DFT results

[HSE06+D3] ordered GaTe0.5S0.5 [R3m, #160], -2% uniaxial strain along [1-100]: length of lattice vector a = 3.801 angstrom, c = 24.73 angstrom, D_calc = 4.756 g/cm^3, average nearest-neighbor distance ⟨d_NN⟩ = 2.450 angstrom, distance from gallium to the closest atom in its first coordination shell = 2.388 angstrom, longest center-to-vertex distance in the Ga coordination polyhedron = 2.598 angstrom
[DFT-HSE06] ZrPbO3 [R-3c, #167]: theoretical E_g = 3.8 eV
[DFT-PBEsol] ZnCePO [R-3m, #166], -0.75% biaxial strain in the (10-10) plane: lattice strain Δd/d_0 of the (10-10) planes = 0.520 %
[PBEsol+SOC] Y6GeTe3Se2 [C2/m]: DOS near E_F (about ±0.4 eV) = 0.402 states/eV per atom
[MACE-MPA-0 (machine-learned potential)] hexagonal NbB2: stiffness matrix element C44 = 250.5 GPa, Poisson's ratio (Voigt–Reuss–Hill average) = 0.207, longitudinal sound speed in the polycrystalline material = 8.941 km/s, shear sound speed (polycrystalline) = 5.437 km/s, elastic-constant Debye temperature T_D = 843.1 K [lab value: Debye temperature = 846 K (polycrystal, calorimetric, low-temperature specific heat)]
[DFT-PBEsol] Zr6TiLa [P-6m2, #187]: theoretical E_g = 0.0 eV
[DFT-HSE06] Al4In2As3P3 [P3m1, #156], +1.5% biaxial strain in the (0001) plane, other dimensions held: m_e* = 0.35 m_0
[DFT-PBEsol] ordered AlP0.5As0.5 [P-4m2, #115]: mean atomic volume = 22 Å3/atom
[DFT-PBEsol] Ti3MgC [Pm-3m, #221] (remark: without LO-TO splitting): maximum zone-center phonon frequency (no LO-TO splitting) = 658 1/cm
[vdW-DF-cx] VRbBr6 [F-43m, #216]: mean atomic volume = 31 Å3/atom
[EAM (force field)] Pd3Cu5Co [Imm2, #44]: mean atomic volume = 13 Å3/atom
[DFT-r2SCAN] CuCaCl4 [I4/mcm, #140]: max. atomic spin moment m_s = 0.553 Bohr magnetons
[DFT (LDA)] SnGa2Cu2 [P-3m1, #164], on the lattice of Rh2Ga2Sn: DOS near E_F (about ±0.2 eV) = 0.333 states/eV per atom
[DFT-r2SCAN] Al7P2As3Bi2 [R3m, #160] (remark: doubtful: the gap is so narrow that the bands may be crossed or inverted): theoretical E_g = 0.0 eV
[PET-OMat-S+D3(BJ) (machine-learned potential)] HgCl2 [Pnma, #62], +4.5% biaxial strain in the (100) plane: mean atomic volume = 29 Å3/atom [lab value: unstrained HgCl2 (Pnma): volume = 27.37 Å³/atom (diffraction)]
[DFT-r2SCAN] RhZrHf4 [P4/mmm, #123], -1% uniaxial strain along [001]: spectral reflectance at 589 nm = 50.44 %, n(589 nm) = 3.044, extinction coefficient k at 589 nm = 2.866, n(193 nm) = 1.482, extinction coefficient k at 193 nm = 2.160
[DFT-HSE06] Ga2In2STe5 [Cm, #8], +4.5% biaxial strain in the (100) plane, other dimensions held: average nearest-neighbor distance ⟨d_NN⟩ = 2.617 angstrom, distance from sulfur to the closest atom in its first coordination shell = 2.527 angstrom, longest center-to-vertex distance in the S coordination polyhedron = 2.619 angstrom
[MS1] Ni2PdCuMn2 [P4/mmm, #123], at 4 GPa: DOS near E_F (about ±0.2 eV) = 0.353 states/eV per atom, spin polarization near the Fermi level = -12.27 %, max. atomic spin moment m_s = 3.866 Bohr magnetons
[PBEsol+D3(BJ)] cubic AlLaO3, -1% biaxial strain in the (001) plane: mean atomic volume = 10 Å3/atom [lab value: unstrained AlLaO3 (Pm-3m): volume = 11.08 Å³/atom (diffraction)]
[DFT-PBEsol] AlIrCaO6 [P-31c, #163], on the lattice of BaIrAlO6 (remark: doubtful: the gap is so narrow that the bands may be crossed or inverted): theoretical E_g = 0.0 eV
[r2SCAN+D3(BJ)] InRuMg [Amm2, #38], -1.2% biaxial strain in the (001) plane: E(ε) − E(0) = 3.688 meV per atom, mean in-plane stress σ_∥ (positive = tensile) = -3.049 GPa
[r2SCAN+rVV10] Mo2CdMgO8 [P2, #3] (remark: doubtful: it includes the strain energy of another functional's geometry): ΔE_f = -2.3 eV atom⁻¹
[r2SCAN+rVV10] NiCoW2Nb4 [R-3m, #166], +1% biaxial strain in the (0001) plane: total magnetic moment per atom = 0.3 μB/atom
[vdW-DF2] HfSn3S3Se5 [P3m1, #156], -2% biaxial strain in the (0001) plane: theoretical E_g = 0.5 eV
[DFT-r2SCAN] Ba8Sn3GeP8 [P1], -1.6% biaxial strain in the (001) plane: orientationally averaged effective hole mass (harmonic average) = 0.625 m_0, E(ε) − E(0) = 4.296 meV per atom, mean in-plane stress σ_∥ (positive = tensile) = -1.315 GPa
[DFT-PBEsol] K2RbP [P4/mmm, #123], P4/mmm order with 33% unlike pairs: theoretical E_g = 0.0 eV
[HSE06+D3(BJ)] C8H10P2 [P21/c]: theoretical minimum vertical band gap = 4.535 eV
[DFT-HSE06] GaCo5C2 [Immm, #71], -0.5% biaxial strain in the (001) plane: theoretical E_g = 0.0 eV
[MACE-MPA-0 (machine-learned potential)] PtBa4OI2 [P2/m, #10]: mean atomic volume = 36 Å3/atom
[DFT-HSE06] TiPdGe [P-62m], +2.4% uniaxial strain along [0001], other dimensions held: DOS near E_F (about ±0.2 eV) = 0.274 states/eV per atom, E(ε) − E(0) = 5.907 meV per atom, uniaxial stress σ (positive in tension) = 4.917 GPa
[PET-MAD-S 1.6+D3(BJ) (machine-learned potential)] ZrLi3NaSe2S2 [Cmm2, #35]: lowest zone-center optical phonon frequency (negative if imaginary) = 68.58 1/cm
[SevenNet-l3i5 (machine-learned potential)] Ni3Pt2Fe3 [P-4m2, #115]: G_Hill = 50.73 GPa, Young's modulus (Voigt–Reuss–Hill average) = 139.1 GPa, stiffness matrix element C11 = 213.0 GPa, stiffness matrix element C12 = 169.1 GPa, stiffness matrix element C13 = 152.2 GPa, stiffness matrix element C33 = 243.4 GPa